Calculated properties

Task: estimate the HSE06@PBE result for SnZnS2 (tin zinc sulfide) (space group P-6m2) (at 1 GPa).
Answer: calculated band gap 0.88 eV

Task: estimate the DFT (r2SCAN) result for Ga2NAs (space group Cm) (+0.5% biaxial strain in the (001) plane).
Answer: density of states within about 0.4 eV of the Fermi level 0.053 states/eV per atom, energy relative to the unstrained cell 0.449 meV/atom and mean in-plane stress, positive in tension 0.942 GPa

Task: estimate the PET-OMat-S (machine-learned potential) result for ordered Mo0.5W0.5N (space group P4/mmm).
Answer: bulk modulus 368 GPa

Q: What does DFT-PBE give for MnFeAs (manganese iron arsenide) (space group P-62m) (-0.75% biaxial strain in the (10-10) plane)?
A: The volume is 12.9 Å³ per atom.
Experiment gives unstrained MnFeAs (P-62m) a volume of 13.38 Å³/atom (diffraction).

Task: estimate the DFT-PBE result for TmFe6Al6 (space group Immm).
Answer: lattice constant a 4.977 Å, lattice constant b 8.474 Å and lattice constant c 8.609 Å

Task: estimate the MACE-MPA-0 (machine-learned potential) result for Sr2TiPbO6 (strontium titanium lead oxide) (space group Amm2) (at 9 GPa).
Answer: volume 13.3 Å³ per atom

Q: What does DFT-PBE give for AlSb (aluminum antimonide)?
A: The Poisson's ratio (Hill average) is 0.255, the Vickers hardness (empirical estimate) is 4.368 GPa, the longitudinal speed of sound in a polycrystal is 4.628 km/s, the transverse speed of sound in a polycrystal is 2.655 km/s and the elastic Debye temperature is 282.3 K.
As measured, AlSb (F-43m) has a Poisson's ratio of 0.268 (isotropic average of measured elastic constants), a Knoop hardness of 4 GPa, a longitudinal speed of sound of 4.91 km/s, a transverse speed of sound of 2.84 km/s and a Debye temperature of 292 K (zincblende, 300 K).

Task: estimate the DFT (r2SCAN) result for CdGeO3 (space group R-3c) (-1% biaxial strain in the (0001) plane).
Answer: volume 10.3 Å³ per atom
In experiments on unstrained CdGeO3 (C2/c), the volume is 12.98 Å³/atom (diffraction).